## triclinic ZnInAl2AsSe4 (P1, no. 1)
HSE06 results
calculated bandgap energy: 2.66 eV

## monoclinic SrCaMgGeSiO7 (P21, no. 4)
HSE06 results
calculated bandgap energy: 5.80 eV

## monoclinic Ga2GeO5 (C2/c, no. 15)
HSE06 results
calculated bandgap energy: 4.39 eV

## monoclinic LiHg2AlO4 (P2/c, no. 13)
HSE06 results
calculated bandgap energy: 3.19 eV

## WCoP (Pnma)
r2SCAN+rVV10 results
calculated bandgap energy: 0.00 eV

## tetragonal Ni2Sn5 (I4/m, no. 87)
r2SCAN results
calculated bandgap energy: 0.00 eV

## orthorhombic ordered Cd2Sn0.25Si0.75O4 (C222, no. 21)
HSE06 results
calculated bandgap energy: 2.72 eV

## NaSnP (P63mc)
r2SCAN+rVV10 results
calculated bandgap energy: 0.83 eV
experimental value: optical gap 0.95 eV (from a Tauc plot for an indirect gap, at an unstated temperature, by diffuse reflectance)

## KPb5GaO12 (C2/m)
HSE06 results
calculated bandgap energy: 1.75 eV

## tetragonal Li3CuGa4S8 (P-4, no. 81)
HSE06 results
calculated bandgap energy: 3.30 eV

## AgMgAlTe3 (C2221)
r2SCAN+rVV10 results
calculated bandgap energy: 2.03 eV

## tetragonal W13PbAs2 (P4/mmm, no. 123)
r2SCAN results
calculated bandgap energy: 0.00 eV

## Sr5Ir2O9 (P321)
HSE06 results
calculated bandgap energy: 1.44 eV

## ZnHf3V8O24 (P-1)
HSE06 results
calculated bandgap energy: 2.46 eV

## orthorhombic HfAlSi (Cmcm, no. 63)
r2SCAN results
calculated bandgap energy: 0.00 eV

## tetragonal Cs3K3Mg5F16 (I4mm, no. 107)
HSE06 results
calculated bandgap energy: 8.57 eV

## tetragonal CsIrGa4Ge2 (P4/mmm, no. 123)
r2SCAN+rVV10 results
calculated bandgap energy: 0.00 eV

## GaSn2Sb (I-42d)
r2SCAN+rVV10 results
calculated bandgap energy: 0.00 eV

## ScGa3O6 (R-3)
r2SCAN results
calculated bandgap energy: 4.13 eV

## Sr4Ti2GeO10 (I4/mmm)
HSE06 results
calculated bandgap energy: 3.34 eV

## MgCd3S4 (P-43m)
HSE06 results
calculated bandgap energy: 2.70 eV

## ZrIrSb (F-43m)
HSE06 results
calculated bandgap energy: 2.09 eV
experimental value: optical gap 1.9 eV (diffuse reflectance)

## Sn2P2Se6 (R-3)
HSE06+D3 results
calculated bandgap energy: 1.38 eV
experimental value: Sn2P2Se6 (Pc): band gap 2.0 eV (77 K)

## rhombohedral Na3(OH)Te (R3m, no. 160)
G0W0 with spin-orbit coupling results
calculated bandgap energy: 4.19 eV